Calculated properties

formula & space group & case & functional & volume [Å³ per atom] & expt. \\
\hline
rutile MoO2 & No. 136 & at 5 GPa, started as P-421m & GGA-PBE & 11.4 & MoO2 (P42/mnm) at ambient pressure: volume 11.02 Å³/atom (diffraction) \\
8H-SiC & - & -0.8% biaxial strain in the (0001) plane & GFN1-xTB (tight binding) & 11.1 & unstrained SiC (8-layer polytype, P63mc): volume 10.34 Å³/atom (diffraction) \\
MgTiGeO5 & No. 38 & +3% biaxial strain in the (100) plane & rigid-ion Morse (force field) & 11.6 & - \\
KCaF3 fluoroperovskite & No. 221 & - & r²SCAN & 17.3 & - \\
ordered In0.25Ga0.75Se0.75S0.25 & No. 156 & -2% biaxial strain in the (0001) plane & PBE+D3(BJ) & 24.1 & - \\
Li2TaNbO6 & P4/m & - & GGA-PBEsol & 11.3 & - \\
In3PAsSb & No. 8 & - & SevenNet-l3i5 (machine-learned potential) & 30.6 & - \\
WP2 & C2/m & - & PET-OMat-S (machine-learned potential) & 14.9 & volume 14.60 Å³/atom (diffraction) \\
Ga3N2Sb & No. 156 & - & PET-MAD-S 1.6 (machine-learned potential) & 16.0 & - \\
ordered NiGe0.5Si0.5 & No. 25 & +0.8% uniaxial strain along [100] & LDA & 11.7 & - \\
Mg4SeTe3 & P3m1 & -0.5% biaxial strain in the (0001) plane & GGA-PBE & 32.3 & - \\
In6PAs4Sb & No. 6 & - & PET-OMAD-S+D3(BJ) (machine-learned potential) & 27.8 & - \\
HfAu2 & No. 139 & - & vdW-DF & 19.4 & - \\
Fe6PtAu & No. 123 & +0.75% uniaxial strain along [110] & EAM (force field) & 12.4 & - \\
hcp Rh & - & - & PW91 & 14.2 & Rh (Fm-3m): volume 13.75 Å³/atom (diffraction) \\
AlGeN2 & No. 194 & - & GGA-PBEsol & 11.0 & - \\